compound	symmetry	theory	remark	formation enthalpy [eV/atom]	observed
HCdOCl	P63mc	PBE	doubtful: it includes the strain energy of another functional's geometry	-1.10	formation enthalpy = -1.29 eV/atom (powder, 298 K, observed value from the National Bureau of Standards thermochemical tables)
Al2Ga4Se3S3	Cm	LDA	-	-0.75	-